Ba2ZrSnO6 (space group #148) / DD-r2SCANH / calculated E_g: 7.01 eV [measured: BaZr0.5Sn0.5O3 (alloy, Pm-3m): band gap = 4.2 eV (UV-vis diffuse reflectance at room temperature)]
MgHgI2 (space group #194) / DD-r2SCANH / calculated E_g: 4.57 eV
CuHgInTe2S (space group #1) / HSE06 / calculated E_g: 0.39 eV
Ag2ScGaSSe3 (space group #1) / TASK / calculated E_g: 2.27 eV
Li2TaNbO6 (space group #1) / r2SCAN+D3(BJ) / calculated E_g: 4.28 eV
CuAlCOCl4 (space group P-1), -0.5% uniaxial strain along [100] / rVV10 / calculated E_g: 3.52 eV
InAl2P2Sb (space group Cm), -1.2% uniaxial strain along [100] / SOGGA11-X / calculated E_g: 3.39 eV
Li2GeSe2Te (space group Imm2) / PBEsol / calculated E_g: 0.97 eV